| formula | space group | system | observed | theory | volume [Å³/atom] |
|---|---|---|---|---|---|
| TiMoN | I41md | +0.8% biaxial strain in the (001) plane | - | SevenNet-l3i5 (machine-learned potential) | 12 |
| VMo3N4 | P2/m | - | - | GGA-PBEsol | 9 |
| Mo2Rh3 | No. 164 | external pressure of 20 GPa | - | CHGNet 0.3.0 (machine-learned potential) | 14 |
| PdIn | Pm-3m | +1% biaxial strain in the (001) plane | - | GGA-PBE | 18 |
| SnGe5N8 | No. 166 | (11-20) biaxial strain, ε = -1.6% | - | MACE-MPA-0 (machine-learned potential) | 11 |
| Cu2NiTi3S8 | No. 166 | (0001) biaxial strain, ε = -1.6% | - | CHGNet 0.3.0 (machine-learned potential) | 17 |
| tiemannite (HgSe) | - | - | volume = 28.07 Å³/atom (diffraction) | AM05 | 30 |
| ZnHgSSe | No. 25 | (001) biaxial strain, ε = -1.5% | - | GGA-PBEsol | 24 |
| Sn7Si | P-43m | - | - | PET-MAD-S 1.6 (machine-learned potential) | 33 |
| anatase HfO2 | I41/amd | - | HfO2 (P21/c): volume = 11.53 Å³/atom (diffraction) | GGA-PBEsol | 14 |
| MgCd2ZnS4 | Pmmm | at 3 GPa | - | PET-OMat-S (machine-learned potential) | 19 |
| Ga2Al3As5 | I-4m2 | +1.6% biaxial strain in the (001) plane | - | r2SCAN+D3(BJ) | 23 |
| Sn3GeO4 | No. 8 | - | - | rev-vdW-DF2 | 17 |
| vacancy-ordered double perovskite Cs2TeCl6 | - | - | volume = 31.69 Å³/atom (diffraction) | GGA-PBEsol | 31 |
| HfZrGe2O8 | No. 3 | (100) biaxial strain, ε = -1% | - | PET-MAD-S 1.6 (machine-learned potential) | 12 |
| BiRuO3 | No. 161 | (0001) biaxial strain, ε = -1.6% | - | LDA | 11 |
| Fe3Co2Pd | No. 65 | - | - | GGA-PBE | 12 |
| CsAsF6 | No. 148 | - | - | LDA | 15 |
| CoNi2Si6 | No. 139 | +1% uniaxial deformation along [100] | - | GFN1-xTB (tight binding) | 14 |
| InGa2P3 | I-4m2 | -1.2% uniaxial strain along [100] | - | GFN1-xTB (tight binding) | 23 |
| fcc Co | - | - | volume = 11.17 Å³/atom (diffraction) | r²SCAN | 11 |
| Cs3TaO8 | No. 121 | (110) biaxial strain, ε = +3% | - | PET-OMat-S (machine-learned potential) | 21 |
| CuAl3 | Cmmm | - | - | r²SCAN | 15 |
| Ca2SbBr | No. 187 | - | - | GGA-PBEsol | 36 |